DFT results

* Li4Mn4PAs3 (P4mm, no. 99): r²SCAN max. atomic spin moment m_s 3.546 Bohr magnetons
* Sc2TiBiO6 (scandium titanium bismuth oxide) (R3, no. 146), +2.4% biaxial strain in (11-20), no Poisson relaxation: PBEsol max. atomic spin moment m_s 0.324 Bohr magnetons, average in-plane normal stress (+ tensile, − compressive) 7.015 GPa
* Li4TiVO6 (lithium titanium vanadium oxide) (C2/c, no. 15): PBE+U max. atomic spin moment m_s 0.980 Bohr magnetons
* 2H-BaMnO3 (P63/mmc), +2% biaxial strain in the (10-10) plane: PBEsol (remark: not the ground state) max. atomic spin moment m_s 2.718 Bohr magnetons, strain energy E_s 6.773 meV per atom, average in-plane normal stress (+ tensile, − compressive) 4.166 GPa; vs measured: unstrained BaMnO3 (P63/mmc): ordered moment 1.31 μB (for Mn, 1.7 K, neutron powder diffraction)
* MnCr2S4 (C2/m), +2.4% uniaxial strain along [010]: WC max. atomic spin moment m_s 3.763 Bohr magnetons; vs measured: unstrained MnCr2S4 (Fd-3m): ordered moment 4.7 μB (powder, for Mn, 4.2 K, neutron diffraction)
* HgNiCl4 (mercury nickel chloride), ultrathin sheet: r²SCAN+rVV10 max. atomic spin moment m_s 1.611 Bohr magnetons
* CdCoBr4 (cadmium cobalt bromide), ultrathin sheet, +1% equibiaxial in-plane strain: r²SCAN max. atomic spin moment m_s 2.612 Bohr magnetons
* Mn2TeSe (R-3m, no. 166): PBEsol max. atomic spin moment m_s 3.990 Bohr magnetons
* La2FeAlO6 (lanthanum iron aluminum oxide) (Fm-3m, no. 225): HSE06 max. atomic spin moment m_s 4.000 Bohr magnetons
* ScTiFeCo3 intermetallic (P6_3/mmc, no. 194): PBE max. atomic spin moment m_s 2.070 Bohr magnetons
* CdMnCl4 (cadmium manganese chloride), ultrathin sheet, +3.6% equibiaxial in-plane strain: PBE max. atomic spin moment m_s 4.486 Bohr magnetons
* α-bismuth ferrite, at 2 GPa: r²SCAN max. atomic spin moment m_s 3.948 Bohr magnetons; vs measured: BiFeO3 (perovskite, R3c) at ambient pressure: ordered moment 3.7 μB (for Fe, neutron diffraction)
* Cr2Se3 (R-3), on the lattice of Cr2S3: HSE06 max. atomic spin moment m_s 2.583 Bohr magnetons
* Zn3TlCrO6 (zinc thallium chromium oxide) (R3m, no. 160): PBE+U max. atomic spin moment m_s 3.040 Bohr magnetons
* Cu3Si4O12 (Im-3, no. 204): HSE06 max. atomic spin moment m_s 0.365 Bohr magnetons
* RbFeCl3 (P63/mmc): HSEsol max. atomic spin moment m_s 3.636 Bohr magnetons; vs measured: ordered moment 2 μB (for Fe, 1.6 K, neutron powder diffraction)
* MnNi (Amm2), +3% uniaxial strain along [010]: r²SCAN max. atomic spin moment m_s 3.307 Bohr magnetons
* V2FeNiSb8 (vanadium iron nickel antimonide) (P2/m, no. 10): PBE max. atomic spin moment m_s 1.750 Bohr magnetons
* RbV3P5O19 (P1, no. 1): PBE+U max. atomic spin moment m_s 1.030 Bohr magnetons
* Lu2Mn3Si6 (lutetium manganese silicide) (Cmmm, no. 65): PBE max. atomic spin moment m_s 2.620 Bohr magnetons
* gadolinium oxybromide (P4/nmm, no. 129): LAK max. atomic spin moment m_s 6.703 Bohr magnetons
* manganese sulfide (R-3m, no. 166): PBE max. atomic spin moment m_s 4.145 Bohr magnetons; vs measured: MnS (α, Fm-3m): ordered moment 5 μB (for Mn, 4.2 K)
* Lu4Mn3O12 (lutetium manganese oxide) (I4/mmm, no. 139): PBE+U max. atomic spin moment m_s 3.030 Bohr magnetons
* Fe6TeSe5 (R3, no. 146): r²SCAN max. atomic spin moment m_s 3.209 Bohr magnetons